First-principles data

| Compound | Symmetry | System | Functional | Remark | Result | lab value |
|---|---|---|---|---|---|---|
| Sn3S2Se4 | P3m1 | - | SevenNet-l3i5+D3(BJ) (machine-learned potential) | - | frequency of the lowest Γ-point optical mode (negative values denote imaginary frequencies) 19.55 cm^-1 | - |
| YCl (yttrium monochloride) | R3̄m | - | HSE | without LO-TO splitting | maximum zone-center phonon frequency (no LO-TO splitting) 263 cm^-1 | - |
| SnNbZr | I4/mmm | - | GGA-PBEsol | - | formation enthalpy -0.46 eV atom⁻¹ | - |
| GaTlSSe | R3m | - | r²SCAN+D3(BJ) | - | average electron effective mass 0.10 mₑ | - |
| PtPdEu₂Ge₆ | Amm2 | - | PET-OMat-S (machine-learned potential) | - | formation enthalpy -0.63 eV atom⁻¹ | - |
| PdAu2Zn2 | R-3m | -0.5% biaxial strain in the (0001) plane | MACE-MPA-0 (machine-learned potential) | - | frequency of the lowest Γ-point optical mode (negative values denote imaginary frequencies) 83.04 cm^-1 | - |
| LaOBr (lanthanum oxybromide) | P4/nmm | at 0.5 GPa | r²SCAN+D3(BJ)-ATM | - | volume 21.2 Å³ per atom | LaOBr (P4/nmm) at ambient pressure: volume 21.07 Å³/atom (diffraction) |
| SnAl₃Ru₄ | Pmmm | - | SCAN+rVV10 | - | formation enthalpy -0.64 eV atom⁻¹ | - |
| Ca₅Se₄Te | Immm | - | GGA-PBEsol | - | static relative permittivity 12.6 | - |
| VIr | Pm-3m | - | WC | - | magnetization M 0.78 μB per atom | - |
| TaScP₂ | R3̄m | - | MACE-MPA-0 (machine-learned potential) | - | polycrystalline shear modulus in the Voigt-Reuss-Hill approximation 89.35 GPa; Young's modulus (Voigt–Reuss–Hill average) 215.0 GPa; second-order elastic constant C11 229.2 GPa; second-order elastic constant C12 46.33 GPa; second-order elastic constant C13 78.80 GPa; second-order elastic constant C33 222.3 GPa | - |
| HgZn2S3 | Imm2 | - | vdW-DF3-opt2 | - | volume 21.4 Å³ per atom | - |
| Al₂AgTi | P4mm | - | HSE | doubtful: it includes the strain energy of another functional's geometry | formation enthalpy -0.10 eV atom⁻¹ | - |
| Ti₂CO | R3m | - | PET-OMAD-S (machine-learned potential) | - | volume 9.8 Å³ per atom | - |
| Ta3Al5 | Fmm2 | - | r²SCAN | - | dimensionless electron–phonon coupling λ_el-ph 0.684; electronic mean free path ℓ at 300 K 2.823 nm | - |
| InB₄NAs₄ | R3m | +2.4% biaxial strain in the (10-10) plane | GGA-PBEsol | - | volume 14.6 Å³ per atom | - |
| Zn₂Mg₃S₅ | R3m | - | r²SCAN | - | formation enthalpy -1.38 eV atom⁻¹ | - |
| NbCsNa₂O₄ | I4̄2m | - | GAM | - | formation enthalpy -1.97 eV atom⁻¹ | - |
| Mo2NbRu2Cu | P4mm | - | optB88-vdW | - | average DOS within approximately ±0.2 eV of the Fermi level 1.008 states/eV per atom | - |
| Au₅Ta | P2/m | - | r²SCAN+D3(BJ)-ATM | - | volume 17.4 Å³ per atom | - |
| NbCo5 | Cmmm | - | rev-vdW-DF2+SOC | - | average DOS within approximately ±0.2 eV of the Fermi level 1.147 states/eV per atom; max. atomic spin moment m_s 1.264 Bohr magnetons; magnitude of the largest atomic orbital magnetic moment 0.056 Bohr magnetons | - |
| HfBaSb₂O₈ | C2/m | on the lattice of BaHfAs2O8 | r²SCAN | doubtful: two programs disagree under PBEsol | calculated bandgap energy 3.04 eV | - |
| HfSiC₂ | Pmc2₁ | - | r²SCAN | doubtful | average electron effective mass 0.75 mₑ | - |
| Hf2PtS4Se2 | C2/m | - | r²SCAN | - | hole effective mass m_h* harmonically averaged over directions 0.519 mₑ | - |